Simulation summary

We ran r²SCAN+rVV10 on CsAu₂P (cesium gold phosphide) (space group P4/nmm, #129) and found that its volume per atom is 28.4 Å3/atom.
We ran r²SCAN+rVV10 on Na₃SbSe₄ (space group P-43m, #215) and found that its volume per atom is 32.2 Å3/atom. Experiment gives Na3SbSe4 (I-43m) a volume of 26.38 Å³/atom (diffraction).